DFT results

formula  symmetry  system  measured  functional  average volume per atom [Å³/atom]
ordered Hf₀.₇₅Zr₀.₂₅O₂  No. 111  -  -  DFT-PBEsol  10.9
Al₆AsGa₂N₆P  No. 8  +3% [100] uniaxial strain  -  DFT-PBEsol  13.2
wolframite-type indium tantalate  -  biaxial ε_∥ = -1%, (001) plane  unstrained InTaO4 (P2/c): volume = 11.98 Å³/atom (diffraction)  DFT-r2SCAN  12.0
Sc2SbAs  R-3m  -  -  DFT-PBEsol  22.1
CHf₄NZr₄  No. 12  -  -  PET-OMat-S (machine-learned potential)  18.9
BaMn₂PSb  No. 107  AFM stacking of FM (100) layers  -  DFT-PBEsol  21.9
Hf3Sc2In3  Immm  -  -  MACE-MPA-0 (machine-learned potential)  22.1
CdF₃Na  No. 161  +1% [112̄0] uniaxial strain  -  DFT-PBEsol  14.4
ZnIn4P4Se  R3m  -  -  DFT-PBEsol  24.9
In2S3  R-3c  -0.5% uniaxial strain along [11-20]  unstrained In2S3 (R-3c): volume = 21.83 Å³/atom (diffraction)  PET-OMAD-S (machine-learned potential)  22.0
V3PtB4  Pmmm  -  -  SG4  9.3
Al₇CoCu₄  No. 35  -  -  MACE-MPA-0 (machine-learned potential)  14.2
Ba₂InOSr  No. 123  -  -  LAK  33.2
lithium orthoantimonate  No. 139  -  Li3SbO4 (P2/c): volume = 9.49 Å³/atom (293 K, diffraction)  DFT-r2SCAN  9.1
indium(III) selenide  No. 166  under 2 GPa pressure  In2Se3 (R-3m) at ambient pressure: volume = 27.85 Å³/atom (diffraction)  SG4  22.8
CoCrPt₆  No. 99  -  -  MACE-MPA-0 (machine-learned potential)  14.9